According to PBEsol, CuO₃Ta (R-3c) has a mass density of 8.895 g cm⁻³, a mean nearest-neighbor separation of 1.976 Å, a unit cell dimension a of 5.163 Å, a length of lattice vector c of 14.19 Å and an average distance from the Cu site to its 6 nearest neighbors of 2.416 Å.
According to PBEsol, RuNi2Al6 (P-3m1) has a mass density of 4.548 g cm⁻³, a mean nearest-neighbor separation of 2.442 Å, a unit cell dimension a of 4.031 Å, a length of lattice vector c of 9.866 Å and a mean distance between the Al site and its first-shell neighbors of 2.665 Å.
According to PBEsol, FeO₃Sc (R32) (remark: not the ground state) has a mass density of 4.555 g cm⁻³, a mean nearest-neighbor separation of 2.007 Å, a unit cell dimension a of 5.183 Å, a length of lattice vector c of 13.99 Å and an average distance from the Sc site to its 6 nearest neighbors of 2.106 Å.
Experiment gives AgI (iodargyrite, P63mc) a density of 5.69 g/cm³. At the r²SCAN level, AgI (Fm-3m) shows a mass density of 6.793 g cm⁻³, a mean nearest-neighbor separation of 3.062 Å, a unit cell dimension a of 6.123 Å and an average distance from the I site to its 6 nearest neighbors of 3.062 Å.
According to PBEsol, MoWO4 (Cmmm) has a mass density of 8.712 g cm⁻³, a mean nearest-neighbor separation of 1.963 Å, a unit cell dimension a of 6.967 Å, a b-axis length of 6.992 Å, a length of lattice vector c of 2.690 Å and an average distance from the Mo site to its 6 nearest neighbors of 2.019 Å.
According to PBE, CO₄Ti (I4₁/amd) has a mass density of 3.978 g cm⁻³, a mean nearest-neighbor separation of 1.505 Å, a unit cell dimension a of 6.280 Å, a length of lattice vector c of 5.245 Å and an average distance from the C site to its 6 nearest neighbors of 1.808 Å.
As measured, Al9Co2 (P21/c) has a density of 3.67 g/cm³ (monoclinic) and a = 6.213 Å (X-ray diffraction, on the paper's own axes). At the PBE level, Al₉Co₂ (P2₁/c) shows a mass density of 3.609 g cm⁻³, a mean nearest-neighbor separation of 2.438 Å, a unit cell dimension a of 6.204 Å, a b-axis length of 6.284 Å, a length of lattice vector c of 8.544 Å and a conventional-cell β of 94.88 degrees.
At the PBE level, Al₂InN₈Sc₄Y (Cm) shows a mass density of 4.040 g cm⁻³, a mean nearest-neighbor separation of 2.024 Å, a unit cell dimension a of 13.57 Å, a b-axis length of 6.856 Å, a length of lattice vector c of 4.856 Å and a conventional-cell β of 90.24 degrees.
At the r²SCAN level, ZnSnN2 (P3m1) shows a mass density of 6.461 g cm⁻³, a mean nearest-neighbor separation of 2.044 Å, a unit cell dimension a of 3.391 Å, a length of lattice vector c of 5.473 Å and a d_min(Sn–any atom) of 2.020 Å.
According to PBEsol, Ge₂O₈SiW (P3m1) has a mass density of 3.051 g cm⁻³, a mean nearest-neighbor separation of 1.702 Å, a unit cell dimension a of 5.734 Å, a length of lattice vector c of 9.273 Å and an average distance from the W site to its 4 nearest neighbors of 1.860 Å.
According to PBE, Ag₂MnSn (Fm-3m) has a mass density of 8.599 g cm⁻³, a mean nearest-neighbor separation of 2.901 Å, a unit cell dimension a of 6.700 Å and an average distance from the Ag site to its 8 nearest neighbors of 2.901 Å.
At the PBEsol level, MnW₃ (R-3m) shows a mass density of 17.17 g cm⁻³, a mean nearest-neighbor separation of 2.666 Å, a unit cell dimension a of 8.697 Å, a length of lattice vector c of 2.686 Å and an average distance from the Mn site to its 8 nearest neighbors of 2.671 Å.
At the LDA level, O₅TaV (Pm) (12 GPa) shows a mass density of 6.997 g cm⁻³ and an average distance from the V site to its 6 nearest neighbors of 1.837 Å.
According to rev-vdW-DF2, C₄PbSi₄Sn (R3m) has a mass density of 5.693 g cm⁻³, a mean nearest-neighbor separation of 2.030 Å, a unit cell dimension a of 3.128 Å, a length of lattice vector c of 50.23 Å and a mean distance between the Pb site and its first-shell neighbors of 2.808 Å.
At the PBE level, Ta2VCN2 (Amm2) shows a mass density of 11.20 g cm⁻³, a mean nearest-neighbor separation of 2.014 Å, a unit cell dimension a of 2.903 Å, a b-axis length of 9.041 Å, a length of lattice vector c of 5.118 Å and an average distance from the V site to its 3 nearest neighbors of 1.935 Å.
At the PBE level, Se₃SiZn (R3c) shows a mass density of 5.226 g cm⁻³, a mean nearest-neighbor separation of 2.450 Å, a unit cell dimension a of 6.466 Å, a length of lattice vector c of 17.40 Å and an average distance from the Se site to its 4 nearest neighbors of 2.593 Å.
In the lab, NbO2 (P42/mnm) shows a density of 5.9 g/cm³ (rutile type) and a = 4.84, c = 2.99 Å (rutile type, powder). According to PBEsol, rutile NbO₂ (P4₂/mnm) has a mass density of 5.941 g cm⁻³, a mean nearest-neighbor separation of 2.010 Å, a unit cell dimension a of 4.919 Å, a length of lattice vector c of 2.886 Å and an average distance from the Nb site to its 6 nearest neighbors of 2.042 Å.
According to PBE+D3(BJ), B₃InN₂P₂ (Imm2) has a mass density of 3.446 g cm⁻³, a mean nearest-neighbor separation of 1.715 Å, a unit cell dimension a of 3.062 Å, a b-axis length of 13.50 Å, a length of lattice vector c of 5.529 Å and an average distance from the In site to its 3 nearest neighbors of 2.059 Å.
Experiment gives AgCsO (I4/mmm) a = 10.243, c = 6.168 Å (diffraction). Experiment gives AgCsO (KAgO type, I-4) a density of 5.1 g/cm³ (directly measured density). At the PBEsol level, AgCsO (I4/mmm) (I4/m before relaxation) shows a mass density of 5.407 g cm⁻³, a mean nearest-neighbor separation of 2.338 Å, a unit cell dimension a of 10.13 Å, a length of lattice vector c of 6.146 Å and a d_min(Ag–any atom) of 2.035 Å.
According to r²SCAN, AlIn₂P₂Sb (P3m1) has a mass density of 4.551 g cm⁻³, a mean nearest-neighbor separation of 2.554 Å, a unit cell dimension a of 4.209 Å, a length of lattice vector c of 10.47 Å and an average distance from the P site to its 4 nearest neighbors of 2.547 Å.
At the PBE level, CuI₂Ir₂P₂ (F-43m) shows a mass density of 7.960 g cm⁻³, a mean nearest-neighbor separation of 2.424 Å, a unit cell dimension a of 10.84 Å and an average distance from the Ir site to its 3 nearest neighbors of 2.355 Å.
According to PBE, Cu₃FeSb₂ (P4mm) has a mass density of 8.215 g cm⁻³, a mean nearest-neighbor separation of 2.619 Å, a unit cell dimension a of 3.974 Å, a length of lattice vector c of 6.273 Å and an average distance from the Fe site to its 9 nearest neighbors of 2.713 Å.
According to PBEsol, TiZr3O8 (P-4m2) has a mass density of 5.781 g cm⁻³, a mean nearest-neighbor separation of 2.031 Å, a unit cell dimension a of 3.537 Å, a length of lattice vector c of 10.32 Å and an average distance from the Ti site to its 4 nearest neighbors of 1.987 Å.
Experiment gives PbS (Fm-3m) a density of 7.5 g/cm³ (cubic, 299 K) and a = 5.936 Å (cubic, 299 K). According to PBEsol, galena (PbS) (Fm-3m) has a mass density of 7.736 g cm⁻³, a mean nearest-neighbor separation of 2.950 Å, a unit cell dimension a of 5.901 Å and an average distance from the Pb site to its 6 nearest neighbors of 2.950 Å.
According to PBEsol, LaO₄Ta (P2/c) has a mass density of 7.835 g cm⁻³, a mean nearest-neighbor separation of 2.006 Å, a unit cell dimension a of 5.298 Å, a b-axis length of 5.669 Å, a length of lattice vector c of 5.458 Å and a conventional-cell β of 97.06 degrees.
At the PBE+D3(BJ) level, BiS₂Sb (P3m1) shows a mass density of 6.385 g cm⁻³, a mean nearest-neighbor separation of 2.784 Å, a unit cell dimension a of 4.050 Å, a length of lattice vector c of 21.69 Å and a mean distance between the S site and its first-shell neighbors of 2.840 Å.
At the PBEsol level, CrNiP (P-62m) shows a mass density of 6.966 g cm⁻³, a mean nearest-neighbor separation of 2.289 Å, a unit cell dimension a of 6.009 Å, a length of lattice vector c of 3.239 Å and an average distance from the Ni site to its 11 nearest neighbors of 2.546 Å.
According to PBE, HfO₄Zr (Pmn2₁) has a mass density of 7.125 g cm⁻³, a mean nearest-neighbor separation of 2.107 Å, a unit cell dimension a of 3.251 Å, a b-axis length of 9.785 Å, a length of lattice vector c of 4.890 Å and an average distance from the Zr site to its 6 nearest neighbors of 2.115 Å.
In experiments on ZrSiO4 (zircon, I41/amd), the density is 4.68 g/cm³ (theoretical density). At the PBEsol level, ZrSiO4 (F-43m) shows a mass density of 2.171 g cm⁻³, a mean nearest-neighbor separation of 1.681 Å, a unit cell dimension a of 8.246 Å and an average distance from the Zr site to its 4 nearest neighbors of 1.942 Å.
According to PBE, HfN₂W (P-3m1) has a mass density of 14.70 g cm⁻³, a mean nearest-neighbor separation of 2.227 Å, a unit cell dimension a of 2.939 Å, a length of lattice vector c of 5.893 Å and an average distance from the W site to its 6 nearest neighbors of 2.205 Å.
At the r²SCAN level, Mg₂O₆TaY (P4/mmm) shows a mass density of 4.963 g cm⁻³, a mean nearest-neighbor separation of 2.127 Å, a unit cell dimension a of 4.104 Å, a length of lattice vector c of 8.233 Å and an average distance from the Y site to its 6 nearest neighbors of 2.096 Å.
As measured, Rh3Ta (Pm-3m) has a = 3.86 Å (diffraction). According to PBE, L12 Rh₃Ta (Pm-3m) has a mass density of 13.79 g cm⁻³, a mean nearest-neighbor separation of 2.752 Å, a unit cell dimension a of 3.892 Å and an average distance from the Rh site to its 12 nearest neighbors of 2.752 Å.